Formula	Space group	System	observed	Functional	Remark	ω_max(Γ) [cm-1]
MnCo₂Pb₃	Cmmm	-	-	r2SCAN meta-GGA	without LO-TO splitting	216
LaIrGeN	P4/nmm	-	-	HSE06 hybrid DFT	without LO-TO splitting	685
ZnIn₂SnN₄	I4̄2m	-	-	r2SCAN meta-GGA	without LO-TO splitting	628
Ti3V3C2N4	P3m1	-	-	DFT (PBEsol)	without LO-TO splitting	705
ordered MoSn₁.₅Ge₀.₅	Fmm2	lattice parameters set to Mo₂Sn₃Pb values	-	r2SCAN meta-GGA	without LO-TO splitting	208
ScBiO₃	Cc	biaxially strained by -3% in the (001) plane	-	r2SCAN meta-GGA	without LO-TO splitting	681
SnGeSi	P3̄m1	strained +3.6% in shear between [112̄0] and [11̄00]	-	r2SCAN meta-GGA	without LO-TO splitting	426
Al₅N₂As₃	I4̄m2	-	-	r2SCAN+D3(BJ)-ATM	without LO-TO splitting	592
WSi₅C₆	P3m1	-	-	PET-OMAD-S (machine-learned potential)	without LO-TO splitting	879
Nb3W3Ge2Si	P-62m	-	-	DFT (PBEsol)	without LO-TO splitting	482
Ca₂SnF₈	C2/m	lattice parameters set to Sr₂SnF₈ values	-	HSE06 hybrid DFT	without LO-TO splitting	561
AgInSTe	Cc	-	-	DFT (PBEsol)	without LO-TO splitting	289
CsNaO	P4/nmm	-	-	DFT-LDA	doubtful: it relaxed to a cell whose proportions differ from the given one's by over 8%; without LO-TO splitting	338
mercuric fluoride	Pnma	+3% strain along [100], no Poisson relaxation	-	PET-OMAD-S+D3(BJ) (machine-learned potential)	without LO-TO splitting	365
CdI2-type silicon disulfide	P3̄m1	-	SiS2 (bulk chain structure of edge-sharing tetrahedra, Ibam): highest zone-centre phonon = 630 cm⁻¹ (Raman)	rev-vdW-DF2	without LO-TO splitting	559
HfCrAg	P4/nmm	lattice parameters set to HfNbAg values	-	r2SCAN meta-GGA	without LO-TO splitting	266
SnPbGe4	Imm2	+6.75% shear strain between [010] and [100]	-	PET-OMAD-S (machine-learned potential)	without LO-TO splitting	260
Cu3Au-type CrPt₃	-	-	-	r2SCAN meta-GGA	without LO-TO splitting	210
TiTaAuC	R3m	-	-	PET-MAD-S 1.6 (machine-learned potential)	without LO-TO splitting	640
EuNiGe₃	I4mm	-	-	DFT (PBEsol)	without LO-TO splitting	270
calcium zirconate	R3c	-	-	DFT (PBEsol)	without LO-TO splitting	759
Sc₂Co₃Ga	R3̄m	-1% [11̄00] uniaxial strain	-	r2SCAN meta-GGA	without LO-TO splitting	342
NbPt₃	Pm3̄m	lattice parameters set to NbCo₃ values	-	N12	without LO-TO splitting	335
In₃Sn	Pmmn	-	-	r2SCAN meta-GGA	doubtful; without LO-TO splitting	105
MoPt2-type WPt₂	-	biaxially strained by +3% in the (001) plane	-	r2SCAN meta-GGA	without LO-TO splitting	189
GeAs₂Te₄	R3̄m	-	-	DFT-LDA	without LO-TO splitting	199
TaPt	P4/nmm	-	-	DFT (PBEsol)	without LO-TO splitting	181
KLi₂Sb	R3̄m	-	-	MACE-MPA-0+D3(BJ) (machine-learned potential)	without LO-TO splitting	405
Ba₂ScTaO₆	P4/mmm	-	-	MACE-MPA-0 (machine-learned potential)	without LO-TO splitting	748
CaScSe₂	P4/mmm	-	-	PET-OMAD-S (machine-learned potential)	without LO-TO splitting	269
nickel oxide	P4₂/mmc	-	NiO (R-3m): highest zone-centre phonon = 398.6 cm⁻¹ (295 K, infrared reflectivity)	WC	without LO-TO splitting	669
Cu2InGaS4	I-4	+3.6% shear strain between [001] and [110]	-	r2SCAN meta-GGA	without LO-TO splitting	343